DFT results

iron platinum (Pmma) was studied in EAM (force field), where its V/N equals 12.7 Å³ per atom. As measured, FePt (P4/mmm) has a volume of 13.70 Å³/atom (diffraction).